Within optPBE-vdW, TiZnGe [P-6m2] is found to have a wavenumber of the lowest-lying optical phonon at the Brillouin zone centre (negative if imaginary) of 47.75 cm-1.
Zr2MoC2N [P-3m1] was studied in vdW-DF-cx (remark: doubtful: it includes the strain energy of another functional's geometry), where its formation enthalpy equals -1.13 eV atom⁻¹.
Within PET-MAD-S 1.6 (machine-learned potential), ZrCu5P [P4/mmm] is found to have a bulk modulus K of 119 GPa.
Within MACE-MPA-0 (machine-learned potential), CaCdCu4O6 [Pmm2] is found to have a v_t (polycrystal) of 2.159 km s⁻¹ and a θ_D^el of 309.5 K.
Within PET-MAD-S 1.6 (machine-learned potential), LaPd2Au4 [I4/mmm] (remark: without LO-TO splitting) is found to have a highest phonon wavenumber at q = 0 (without LO–TO splitting) of 207 cm-1.
TeO2 [Pmc21] was studied in HSE06+D3(BJ) (remark: without LO-TO splitting), where its highest phonon wavenumber at q = 0 (without LO–TO splitting) equals 836 cm-1. As measured, TeO2 (P43212) has a highest zone-centre phonon of 786 cm⁻¹ (single crystal, 85 K, Raman scattering).
Within HSE06+D3, NaBO2 [C2/c] is found to have a cell volume per atom of 10.6 Å³/atom. When NaBO2 (R-3c) is measured, the volume is 11.08 Å³/atom (diffraction).
Within optB88-vdW, HfRh2Al [Fm-3m] is found to have a DOS near E_F (about ±0.2 eV) of 0.793 states/eV per atom and an average band velocity magnitude at E_F of 3.423 10⁵ m/s.
Within DFT-LDA, RbKAg2Se2 [P-3m1] is found to have a formation enthalpy of -0.71 eV atom⁻¹.
NaLiSrSe2 [P3m1] was studied in WC, where its cell volume per atom equals 25.5 Å³/atom.
Within HSE06 hybrid DFT, InGa2AlN2As2 [Pm] (at 4 GPa) is found to have a DOS near E_F (about ±0.2 eV) of 0.085 states/eV per atom.
Within r2SCAN meta-GGA, La4AgAl [P4/mmm] is found to have a DOS near E_F (about ±0.4 eV) of 1.129 states/eV per atom.
Ag2CdGeSe2Te2 [C2] (+1% uniaxial strain along [010], other dimensions held) was studied in M06-SX, where its calculated band gap E_g equals 0.83 eV.
Within r2SCAN+D3(BJ)-ATM, LaY2O4I [P4/mmm] (remark: doubtful) is found to have a hole effective mass (harmonic mean over directions) of 1.541 m_e.
Within DFT (PBEsol), Rb2NaLiSe2 [P-4m2] is found to have a formation enthalpy of -1.12 eV atom⁻¹.
CsRb3AuBr3 [Amm2] was studied in PET-OMat-S (machine-learned potential), where its cell volume per atom equals 45.5 Å³/atom.
Within DFT (PBEsol), KScPo2 [P63/mmc] (remark: doubtful) is found to have a direction-averaged optical dielectric constant of 10.46 and a long-wavelength refractive index n_∞ averaged over polarisation directions of 3.234.
Within BLYP+U, baddeleyite-type NbNO [P21/c] is found to have a cell volume per atom of 11.5 Å³/atom. In experiments on it, the volume is 10.65 Å³/atom (diffraction).
Within HSE06 hybrid DFT, BeZn2STeSe [C2] is found to have a calculated band gap E_g of 2.63 eV.
zinc-blende LuN was studied in MS2, where its cell volume per atom equals 16.4 Å³/atom. Measurements on LuN (Fm-3m) find a volume of 13.53 Å³/atom (diffraction).
Within OFR2, Mg2Hf2Pd [I4/mmm] is found to have a DOS near E_F (about ±0.2 eV) of 0.962 states/eV per atom.
InGa3Al2Sb6 [P3m1] was studied in OFR2 (remark: doubtful: the gap is so narrow that the bands may be crossed or inverted), where its calculated E_g (direct) equals 0.100 eV.
TiCuZnSn [Pmmm] was studied in PET-OMAD-S (machine-learned potential), where its wavenumber of the lowest-lying optical phonon at the Brillouin zone centre (negative if imaginary) equals 79.23 cm-1.
Within DFT (PBEsol), ordered W2Si0.25Ge0.75 [P422] is found to have a single-crystal elastic constant C33 of 394.6 GPa, a single-crystal elastic constant C44 of 121.8 GPa, a VRH Poisson's ratio of 0.343, a polycrystalline longitudinal elastic wave velocity v_l of 5.023 km s⁻¹, a v_t (polycrystal) of 2.458 km s⁻¹ and a θ_D^el of 334.0 K.
Within r2SCAN+D3(BJ)-ATM, KGeH3 [P21/m] is found to have a cell volume per atom of 16.2 Å³/atom.
Within DFT (PBEsol), CdPt2Si2 [C2/m] is found to have a cell volume per atom of 16.7 Å³/atom.
Sr3Fe2O5 [Immm] (at 2 GPa) was studied in r2SCAN meta-GGA, where its net magnetic moment μ equals 0.71 μB per atom.
CsAlTe2 [Ama2] was studied in r2SCAN meta-GGA, where its wavenumber of the lowest-lying optical phonon at the Brillouin zone centre (negative if imaginary) equals 20.57 cm-1, its direction-averaged optical dielectric constant equals 3.929 and its long-wavelength refractive index n_∞ averaged over polarisation directions equals 1.982.
NaRa2O6Br [Fm-3m] was studied in HSE06 hybrid DFT (remark: without LO-TO splitting), where its highest phonon wavenumber at q = 0 (without LO–TO splitting) equals 670 cm-1.
CdZn3S3Te [Cm] was studied in revPBE0, where its cell volume per atom equals 23.8 Å³/atom.
Within DFT (PBEsol), InSb2O4Br [P4/mmm] is found to have an electron effective mass m* of 0.24 m_e.
Kr [P63/mmc] (at 1 GPa) was studied in vdW-DF3-opt1 (remark: without LO-TO splitting), where its highest phonon wavenumber at q = 0 (without LO–TO splitting) equals 83 cm-1.